DFT results

calcite-type FeBO<sub>3</sub> in R-3c by HSE06 hybrid DFT => K<sub>HSE06</sub> 198 GPa, shear modulus (HSE06) 105 GPa, Young's modulus calculated with HSE06 267 GPa; vs experimental value: bulk modulus 188 GPa (synchrotron powder XRD in a diamond anvil cell at room temperature), shear modulus 115.1 GPa (trigonal, 298 K, Hill average of single-crystal stiffnesses, Brillouin scattering)
YB<sub>3</sub>O<sub>6</sub> in P-1 by HSE06 hybrid DFT (remark: relaxed again into space group Ibam) => K<sub>HSE06</sub> 153 GPa, shear modulus (HSE06) 68 GPa, Young's modulus calculated with HSE06 179 GPa
CdTe in Pa-3 by HSE06+D3 => K<sub>HSE06</sub> 46 GPa, shear modulus (HSE06) 18 GPa, Young's modulus calculated with HSE06 49 GPa, Debye-averaged speed of sound 1.87 km s⁻¹, minimum shear modulus 16.4 GPa; vs experimental value: CdTe (F-43m): shear modulus 14.2 GPa, Young's modulus 36.5 GPa (polycrystal, 298 K, hot-pressed); CdTe (phase not stated): bulk modulus 42.4 GPa (298 K, adiabatic, from measured elastic constants)
layered LiCrO<sub>2</sub> by HSE06 hybrid DFT => K<sub>HSE06</sub> 141 GPa, shear modulus (HSE06) 86 GPa, Young's modulus calculated with HSE06 214 GPa; vs experimental value: bulk modulus 161 GPa
KAsTeO<sub>6</sub> in P312 by HSE06 hybrid DFT => K<sub>HSE06</sub> 66 GPa, shear modulus (HSE06) 34 GPa, Young's modulus calculated with HSE06 87 GPa
delafossite CuAlO2 in R-3m by HSE06 hybrid DFT => K<sub>HSE06</sub> 183 GPa, shear modulus (HSE06) 83 GPa, Young's modulus calculated with HSE06 216 GPa; vs experimental value: bulk modulus 200 GPa (high-pressure X-ray diffraction)
Pb<sub>5</sub>Ti<sub>6</sub>SnO<sub>18</sub> in P4mm by HSE06 hybrid DFT (remark: relaxed again to a c axis 9% longer than its try's) => K<sub>HSE06</sub> 68 GPa, shear modulus (HSE06) 44 GPa, Young's modulus calculated with HSE06 108 GPa
Lu<sub>3</sub>Be<sub>2</sub>Si<sub>3</sub> in Cmcm by HSE06 hybrid DFT => K<sub>HSE06</sub> 97 GPa, shear modulus (HSE06) 73 GPa, Young's modulus calculated with HSE06 175 GPa
K2SiF6 in Fm-3m by HSE06 hybrid DFT (remark: relaxed again to a volume 10% larger than its try's) => K<sub>HSE06</sub> 20 GPa, shear modulus (HSE06) 10 GPa, Young's modulus calculated with HSE06 25 GPa
W9O3N13 in Cm by HSE06 hybrid DFT => K<sub>HSE06</sub> 264 GPa, shear modulus (HSE06) 168 GPa, Young's modulus calculated with HSE06 417 GPa, acoustic impedance 76.9 MRayl
AlNbO4 in Pbcn by HSE06 hybrid DFT => K<sub>HSE06</sub> 253 GPa, shear modulus (HSE06) 122 GPa, Young's modulus calculated with HSE06 315 GPa
Ag2ZnIn in Pmmn by HSE06 hybrid DFT => K<sub>HSE06</sub> 77 GPa, shear modulus (HSE06) 30 GPa, Young's modulus calculated with HSE06 79 GPa